triclinic MgSb4O8 (P-1) by HSE => computed bandgap 2.8 eV
cubic WSrO3 (Pm-3m) by LDA+U => computed bandgap 0.0 eV
Co2RhNi3Zn6 (Immm) by HSE => computed bandgap 0.0 eV
rhombohedral GaSF (R3m) by DD-RSH-CAM => computed bandgap 5.8 eV
tetragonal InScGd2O (P4/mmm) by GGA-PBEsol (remark: not the ground state) => computed bandgap 0.0 eV
Mg3Zn2O5 (R-3m), at 4 GPa by HSE => computed bandgap 4.9 eV
alpha-dilithium oxide, -4.5% biaxial strain in the (110) plane by r²SCAN => computed bandgap 5.7 eV [experiment: unstrained Li2O (Fm-3m): optical gap = 6.6 eV (optical absorption)]
cubic gallium monoarsenide, +6.75% shear strain between [001] and [110] by PBEsol+D3 => computed bandgap 0.2 eV [experiment: unstrained GaAs (sphalerite, F-43m): band gap = 1.42 eV (298 K)]
Al2NP (R3m), -3.6% biaxial strain in the (0001) plane, other dimensions held by HSE06+D3(BJ) => computed bandgap 0.0 eV
Ba2MnTeO6 (Fm-3m) by HSEsol (remark: not the ground state) => computed bandgap 2.2 eV
orthorhombic CdGaInO4 (Imma) by HSE03 => computed bandgap 2.5 eV
Co3Ge (Pm-3m) by HSE => computed bandgap 0.0 eV
hexagonal MoTi2Ta2P5 (P-6m2) by r²SCAN => computed bandgap 0.0 eV
MoAl4 (I4/m) by SOGGA => computed bandgap 0.0 eV
orthorhombic Pd2AgIn4Sr (Immm) by optB86b-vdW => computed bandgap 0.0 eV
monoclinic Pb3SnF4Br4 (Cm) by GW (G₀W₀@r2SCAN) => computed bandgap 3.7 eV
rhombohedral Ga5P3Sb2 (R3m) by HISS => computed bandgap 0.6 eV
monoclinic SnLi2Na2O4 (C2/m), +3% uniaxial strain along [100] by HSE => computed bandgap 3.8 eV
hexagonal SiSn (P-6m2) by B1WC => computed bandgap 0.8 eV
monoclinic MgSbO2F (P21/m), -1% uniaxial strain along [001] by r2SCANh => computed bandgap 4.4 eV
rhombohedral RbCO3 (R-3c), -2.4% biaxial strain in the (11-20) plane by HSE => computed bandgap 0.0 eV
cubic lithium hexafluorophosphate (LiPF6) (Fm-3m) by HSE => computed bandgap 10.1 eV
tetragonal Hg4SeTe3 (I-42m), on the lattice of Cd4SeTe3 by DFT-LDA => computed bandgap 0.0 eV
hexagonal molybdenum monophosphide (MoP) (P-6m2), +0.8% uniaxial strain along [1-100] by PBEsol+DMFT => computed bandgap 0.0 eV [experiment: unstrained MoP (P-6m2): band gap = 0 eV (a metal, no gap)]